Ga6N5P (P3m1)
functional: r²SCAN
a-axis length: 3.285 Å
unit cell dimension c: 16.30 Å
density: 5.665 g/cc
mean nearest-neighbour (NN) spacing: 1.982 Å

In₂Cd₂Cu₄Eu (P6₃/mmc, no. 194)
functional: PBE+U
a-axis length: 4.575 Å
unit cell dimension c: 20.75 Å

SiO2 (I41/amd)
functional: GGA-PBE
a-axis length: 3.529 Å
unit cell dimension c: 8.516 Å
density: 3.764 g/cc
mean nearest-neighbour (NN) spacing: 1.771 Å
observed: SiO2 (hexagonal): density = 2650 kg/m³ (298 K)

VAlAs₂I₂ (Amm2, no. 38)
functional: PBE+D3(BJ)
a-axis length: 12.19 Å
b-axis length: 3.837 Å
unit cell dimension c: 6.441 Å
density: 5.309 g/cc
mean nearest-neighbour (NN) spacing: 2.675 Å
d_min(Al–first shell): 2.547 Å

Cs2Ge2Cl3Br3 (Cm), at 1 GPa
functional: GGA-PBEsol
a-axis length: 7.535 Å
b-axis length: 7.522 Å
unit cell dimension c: 10.69 Å
density: 4.151 g/cc
mean nearest-neighbour (NN) spacing: 2.745 Å
d_min(Br–first shell): 2.585 Å

Ni₃Pt (C2/m, no. 12)
functional: GGA-PBE
a-axis length: 8.950 Å
b-axis length: 5.167 Å
unit cell dimension c: 4.468 Å
density: 12.62 g/cc
mean nearest-neighbour (NN) spacing: 2.538 Å
β angle of the conventional unit cell: 108.9 °

antiperovskite InCo₃N
functional: GGA-PBE
a-axis length: 3.853 Å
density: 8.874 g/cc
mean nearest-neighbour (NN) spacing: 2.086 Å
d_min(N–first shell): 1.926 Å
maximum first-shell bond length around nitrogen: 1.926 Å
observed: a = 3.854 Å (powder diffraction)

CuMn (R3̄m, no. 166)
functional: GGA-PBEsol
remark: doubtful
a-axis length: 2.442 Å
unit cell dimension c: 12.72 Å
density: 8.986 g/cc
mean nearest-neighbour (NN) spacing: 2.442 Å

WAsBr, nanosheet
functional: r²SCAN
a-axis length: 3.290 Å
mean nearest-neighbour (NN) spacing: 2.583 Å
thickness t measured between outermost atomic centres: 3.527 Å
d_min(W–first shell): 2.565 Å
maximum first-shell bond length around tungsten: 2.619 Å

In4PAs3 (Pmm2), +1.2% biaxial strain in the (001) plane
functional: GGA-PBE
a-axis length: 4.388 Å
b-axis length: 8.789 Å
unit cell dimension c: 6.040 Å
density: 5.098 g/cc
mean nearest-neighbour (NN) spacing: 2.644 Å
d_min(P–first shell): 2.605 Å

TiSi₃O₈ (P4̄m2, no. 115), P = 6 GPa
functional: GGA-PBE
a-axis length: 5.329 Å
unit cell dimension c: 7.667 Å
density: 1.984 g/cc
mean nearest-neighbour (NN) spacing: 1.614 Å
avg. NN distance at the Ti site (4 neighbors): 1.769 Å

TiSrN₂ (P4/nmm, no. 129), P = 10 GPa
functional: GGA-PBEsol
a-axis length: 3.788 Å
unit cell dimension c: 7.425 Å
density: 5.097 g/cc
mean nearest-neighbour (NN) spacing: 2.022 Å
d_min(N–first shell): 1.804 Å
maximum first-shell bond length around nitrogen: 2.001 Å
observed: TiSrN2 (P4/nmm) at ambient pressure: a = 3.882, c = 7.701 Å (powder, diffraction)

GaInN₂ (P3m1, no. 156), -4.5% uniaxial strain parallel to [11̄00]
functional: GGA-PBE
a-axis length: 3.300 Å
unit cell dimension c: 5.601 Å
density: 6.481 g/cc
mean nearest-neighbour (NN) spacing: 2.000 Å
d_min(N–first shell): 1.941 Å
maximum first-shell bond length around nitrogen: 2.192 Å

NbTaP₂ (Pc, no. 7), (001) plane strained biaxially by +1.5%
functional: GGA-PBEsol
a-axis length: 4.758 Å
b-axis length: 4.758 Å
unit cell dimension c: 6.051 Å
density: 8.854 g/cc
mean nearest-neighbour (NN) spacing: 2.519 Å
d_min(P–first shell): 2.518 Å

PdHf₃ (P6₃/mmc, no. 194), P = 5 GPa
functional: GGA-PBEsol
a-axis length: 5.904 Å
unit cell dimension c: 4.966 Å
density: 14.22 g/cc
mean nearest-neighbour (NN) spacing: 2.898 Å
avg. NN distance at the Pd site (12 neighbors): 2.970 Å

PbGa₄Si (R3m, no. 160), +1% uniaxial strain parallel to [0001]
functional: GGA-PBEsol
a-axis length: 3.882 Å
unit cell dimension c: 28.73 Å
density: 6.832 g/cc
mean nearest-neighbour (NN) spacing: 2.682 Å
d_min(Si–first shell): 2.566 Å
maximum first-shell bond length around silicon: 2.688 Å